Calculated properties

hafnium tungsten oxide (HfWO5) (Pm, No. 6) (+2.4% uniaxial strain along [001], other dimensions held) was studied in PBE, where its theoretical band gap Eg equals 0.8 eV.
CsBrF6 (caesium hexafluorobromate) (R-3, No. 148) was studied in PBEsol, where its formation energy per atom equals -1.6 eV per atom.
InCuSSe (Pmm2, No. 25) was studied in PBEsol, where its longest Se bond length in the first coordination shell equals 2.589 Å.
Within PBEsol, ordered Cd0.5Zn0.5S (P-4m2, No. 115) (+1% uniaxial strain along [110]) is found to have a theoretical min. direct gap of 1.568 eV.
Within MACE-MPA-0 (machine-learned potential), Li2Ag3 (I4/mmm) is found to have a V/N of 17 Å³/atom.
Within PBEsol, SnSiO4 (P2) (-4.5% uniaxial strain along [010], other dimensions held) is found to have a strain-induced change in total energy of 4.048 meV/atom and a longitudinal stress in uniaxial tension (+) or compression (−) of -1.807 GPa.
Within r²SCAN, cesium tungsten chloride (CsW3Cl9) (P-3, No. 147) (+0.8% biaxial strain in the (0001) plane) is found to have a strain-induced change in total energy of 0.050 meV/atom and a mean in-plane stress σ∥ (positive = tensile) of 0.168 GPa.
Within LDA, ordered WSe0.25S1.75 (R3m, No. 160) (-1% biaxial strain in the (0001) plane) is found to have a theoretical band gap Eg of 0.9 eV.
MgGeO3 (magnesium metagermanate) (Cm, No. 8) (+1% uniaxial strain along [100], other dimensions held) was studied in r²SCAN, where its mean nearest-neighbour distance equals 1.828 Å and its smallest first-neighbour distance of oxygen equals 1.720 Å.
Within PBEsol, tin tungsten oxide (SnWO5) (Amm2, No. 38) (+2% biaxial strain in the (010) plane) is found to have a V/N of 14 Å³/atom.
Within GW (G0W0@PBEsol), tetragonal perovskite barium titanium oxide (+0.5% uniaxial strain along [001]) is found to have a theoretical min. direct gap of 3.847 eV. Measurements on unstrained BaTiO3 (P4mm) find a smallest direct gap of 3.05 eV (298 K, optical absorption).
double perovskite Cs2AgInBr6 (Fm-3m) was studied in r²SCAN, where its lattice parameter a equals 11.07 Å, its density equals 4.744 g/cm3 and its mean nearest-neighbour distance equals 2.956 Å. Experiment gives it a = 11 Å (cubic double perovskite, powder, XRD).
Within PBEsol, ZrTi3Si4 (Pmmm) (-1% uniaxial strain along [100]) is found to have a longest Ti bond length in the first coordination shell of 2.927 Å and an average Poisson strain of 0.408 %.
Within MACE-MPA-0 (machine-learned potential), mohite (dicopper tin trisulfide) is found to have a V/N of 20 Å³/atom. In the lab, it shows a volume of 20.11 Å³/atom (diffraction).
Within LDA, lanthanum yttrium aluminum oxide (LaYAl2O6) (R32, No. 155) (-0.8% biaxial strain in the (0001) plane) is found to have a theoretical band gap Eg of 4.5 eV.
D022-Ga3Ti was studied in PBE, where its DOS near EF (about ±0.2 eV) equals 0.355 states/eV per atom and its Fermi-surface average of vF equals 5.553 10⁵ m/s.
Within vdW-DF, NaLiTa2O6 (R3) (remark: doubtful: it includes the strain energy of another functional's geometry) is found to have a formation energy per atom of -2.9 eV per atom.
Within HSE03, ScMgSe2I (I-4m2, No. 119) (at 4.5 GPa) is found to have a theoretical band gap Eg of 2.5 eV.
gallium aluminum arsenide (Ga5AlAs6) (R3, No. 146) was studied in GFN1-xTB (tight binding), where its elastic tensor component C44 equals 23.07 GPa.
Within PBEsol, CuZn2AlS4 (I-42m) is found to have a hole effective mass (harmonic mean over directions) of 0.554 m_0.
ordered Si0.5Sn0.5 (Pmma, No. 51) was studied in RPBE (remark: doubtful), where its DOS near EF (about ±0.2 eV) equals 0.059 states/eV per atom.
beta-NaFeO2-type magnesium silicon nitride (+2% biaxial strain in the (010) plane, other dimensions held) was studied in RPBE, where its hole effective mass (harmonic mean over directions) equals 1.465 m_0.
Pb2P2O7 (lead(II) pyrophosphate) (P2_1/c, No. 14) (+4.5% biaxial strain in the (001) plane, other dimensions held) was studied in PBEsol, where its mean nearest-neighbour distance equals 1.669 Å, its smallest first-neighbour distance of phosphorus equals 1.517 Å and its longest P bond length in the first coordination shell equals 1.600 Å.
lithium manganese niobium oxide (Li2MnNbO4) (Imma, No. 74) (-0.75% biaxial strain in the (010) plane) was studied in PBE, where its net spin moment equals 0.6 Bohr magnetons per atom.